HgIn₂Se₄ [Pc, monoclinic] by HSE06 => calculated least direct gap 1.48 eV, calculated band gap with spin-orbit coupling 1.36 eV; vs expt.: HgIn2Se4 (I-4): band gap 1.45 eV; HgIn2Se4 (I-4): band gap 1.58 eV (experimental column of Table 2)
AgHg2SbI2 [I-42d] by r²SCAN => density-of-states mass of the electrons 0.11 mₑ, electron mass in the lightest direction 0.12 mₑ, electron mass in the heaviest direction 0.13 mₑ, electrons' distance to the next band at their edge 2.62 eV, density-of-states mass of the holes 0.97 mₑ, hole mass in the lightest direction 0.77 mₑ
PbGeTe2 [R3m], temperature: 300, carriers: holes, doping: 19 by strained cells' stresses (r²SCAN+rVV10) => longitudinal modulus, as AMSET was given it 63 GPa
Cs2GeBrCl3 [Aem2] by r²SCAN+rVV10 => density 3.56 g/cm³, energy above competing phases 9 meV/atom, cohesive energy 3.30 eV/atom
BaHg2O2 [C2/m] by r²SCAN+rVV10 => volume 24.5 Å³ per atom
Cs₄HgP₂ [R3̄m, rhombohedral] by HSE06 => calculated band gap 1.47 eV
V₂In₇C [R3̄m, rhombohedral] by r²SCAN => density 7.34 g/cm³, cohesive energy 3.51 eV/atom, states at Fermi level 0.46 per eV per atom
CdZn(CO₃)₂ [P1̄, triclinic] by r²SCAN => density 4.76 g/cm³, energy above competing phases 13 meV/atom, cohesive energy 5.01 eV/atom
CaCuSb [P6̄2m, hexagonal] by r²SCAN => volume 22.1 Å³ per atom; vs expt.: CaCuSb (P63/mmc): volume 23.29 Å³/atom (diffraction)
KAgH3 [Pm-3m] by r²SCAN => magnetic moment 0.00 μB per atom
BaAlSi [P6̄m2, hexagonal] by r²SCAN => phonon-limited resistivity at 300 K along the best direction in r2SCAN 55.22 μΩ cm, ratio of the highest to the lowest resistivity by direction in r2SCAN 3.85, phonon-limited resistivity at 77 K by Ziman's formula in r2SCAN 13.88 μΩ cm, rise of the phonon-limited resistivity with temperature at 300 K in r2SCAN 0.35 % per K, Drude lifetime of the electrons at 300 K 5.9 fs, plasma energy in r2SCAN 3.38 eV
Ca3Mg4Si4 [Immm] by PBEsol, harmonic => lowest optical phonon at Γ (negative if imaginary) by PBEsol 118 cm⁻¹, highest phonon at Γ without the LO shift by PBEsol 339 cm⁻¹, lowest phonon among the waves that double the cell (negative if imaginary) by PBEsol 70 cm⁻¹, most imaginary phonon (negative, or 0 if there is none) by PBEsol 0 cm⁻¹, top of the phonon spectrum by PBEsol 352 cm⁻¹, mean phonon frequency by PBEsol 209 cm⁻¹
KCuO [I4/mmm] by HSE06 => calculated band gap 2.90 eV
KTlBi₂S₄ [P2/m, monoclinic] by r²SCAN+rVV10 => hole mass in the heaviest direction 0.27 mₑ, holes' distance to the next band at their edge 1.68 eV, electrons' least distance to the next band, among the states near their edge 0.50 eV, holes' least distance to the next band, among the states near their edge 1.49 eV, greatest mass of either carrier in any direction 0.40 mₑ
Mg3Pt3SnGe2 [I-4m2] by r²SCAN, for the best-conducting or the mean polarisation => energy of the lowest plasmon for the best-conducting or the mean polarisation 16.00 eV
Ba₂GaO₃F [I4mm, tetragonal] by r²SCAN+rVV10 => calculated least direct gap 3.46 eV
Zn₁₇V₆O₃₂ [P1̄, triclinic] by a learned potential, quasi-harmonic to first order, on a structure that the potential relaxed and DFT didn't => mean linear thermal expansion at 300 K by a learned potential 11.0 10⁻⁶/K, mean linear thermal expansion from 300 to 1000 K by a learned potential 12.4 10⁻⁶/K, mean Grüneisen parameter at 300 K by a learned potential 1.45, thermal pressure coefficient at 300 K by a learned potential 4.33 MPa/K
K2AgNbO4 [Amm2] by r²SCAN => electronic permittivity by r2SCAN 4.48
NaCaTaSe₂S₂ [Pnma, orthorhombic] by r²SCAN+rVV10 with independent particles and HSE06's gap, at 589 nm => birefringence at 589 nm, if that lies below the direct gap 0.017, refractive index at 589 nm, if that lies below the direct gap 2.39
BiCl₃ [P6₃22, hexagonal] by HSE06 => calculated least direct gap 3.61 eV
GdH₂ [Fm3̄m, cubic] by r²SCAN => calculated band gap 0.00 eV
Nb2In7C [P-3m1] by r²SCAN => calculated band gap 0.00 eV
PdTe5 [P4/mmm] by PBEsol => magnetic moment 0.00 μB per atom
SnNb₂O₆ [P3̄, trigonal] by r²SCAN => calculated band gap 1.98 eV; vs expt.: SnNb2O6 (C2/c): band gap 2.4 eV